Computed values

DFT-r2SCAN predicts that In2(CN2)3 [P-31m] has a V/N of 13.8 Å³/atom. DFT-r2SCAN gives HfTi₄N₅ [I4/mmm, tetragonal] a V/N of 10.0 Å³/atom. r²SCAN+D4 gives Ta7Nb6Te26 [R-3c] a V/N of 28.9 Å³/atom. DFT-r2SCAN predicts that BaRh6SiAs3 [P-6m2] has a V/N of 15.9 Å³/atom. DFT-r2SCAN predicts that Mn₃N [P6₃22, hexagonal] has a V/N of 11.9 Å³/atom. r²SCAN+rVV10 gives Ca3La2Cu6 [R-3m] a V/N of 24.9 Å³/atom. DFT-r2SCAN predicts that HfTa₂Nb₂W₁₂Os₂ [C2/m, monoclinic] has a V/N of 16.3 Å³/atom. r²SCAN+rVV10 gives Zr4Pb2C3 [P-3m1] a V/N of 17.2 Å³/atom. Experiment gives NiGa (Pm-3m) a volume of 12.09 Å³/atom (diffraction). DFT-r2SCAN predicts that NiGa [Cmcm] has a V/N of 12.4 Å³/atom. DFT-HSE06 gives La₅YSc₃Al₆HfO₂₃N [C2, monoclinic] a V/N of 12.7 Å³/atom. DFT-r2SCAN gives Sc₂Nb₃Si₄ [P2₁/c, monoclinic] a V/N of 16.8 Å³/atom. r²SCAN+rVV10 predicts that Zn₂InSbN₄ [I-4, tetragonal] has a V/N of 13.4 Å³/atom.